DFT results

Crystal	Symmetry	Case	Method	Remark	Volume [Å³/atom]	experimental value
GaAlSe₃	#161	-	PET-OMAD-S (machine-learned potential)	-	21	-
HfZrS₃Te	#8	+0.75% biaxial strain in the (100) plane	vdW-DF2	-	28	-
ordered PbS₀.₆Se₀.₄	#166	-	BEEF-vdW	-	29	-
TaCuAl	#74	-	EAM (force field)	doubtful: it relaxed to a cell whose proportions differ from the given one's by over 8%	15	-
AgInGeSe₄	#82	+1.5% uniaxial strain along [001]	HSE06	-	27	-
Al₅P₃O₃	#25	-	r2SCAN	-	18	-
CaO (calcia)	-	-	rigid-ion Morse (force field)	-	14	volume 13.92 Å³/atom (300 K, diffraction)
W2AlSb3	P-4m2	-	PBEsol	-	19	-
ScHf₂Zr₂	#12	-	HSE06	-	23	-
MgCN₂ (magnesium carbodiimide)	#12	-	PBEsol	-	11	-
SnGe3S2Se2	R3m	at 3 GPa	PET-OMAD-S (machine-learned potential)	-	20	-
ZrGe (zirconium monogermanide)	#63	-	PET-OMAD-S (machine-learned potential)	-	18	-
B27 iron monoboride	-	-	PET-OMat-S (machine-learned potential)	-	8	volume 8.23 Å³/atom (300 K, diffraction)
Mg2PbGeBi4	I-4	-	r2SCAN	-	37	-
zinc-blende cadmium(II) sulfide	-	-	WC	-	24	volume 24.81 Å³/atom (diffraction)
wurtzite aluminium arsenide	-	at 1 GPa	HSE03	-	23	AlAs (F-43m) at ambient pressure: volume 22.67 Å³/atom (diffraction)
LiAlS2	P-4m2	-	PBEsol	-	19	-
ScAuAg	#123	-	r2SCAN	-	18	-
Ca₂BN₂Cl	#166	-	LDA	-	16	Ca2BN2Cl (Pnma): volume 16.94 Å³/atom (diffraction)
half-Heusler HfPtGe	#216	+2.4% uniaxial strain along [001]	PBEsol	-	19	-
Rh₃NiGa₂	#164	-	HISS	-	13	-
ReNi5	P-62m	-	vdW-DF-cx	-	11	-
Ta4GaGe	I422	-	HSE06	-	17	-
PtAg₅	#123	-	PBEsol	-	16	-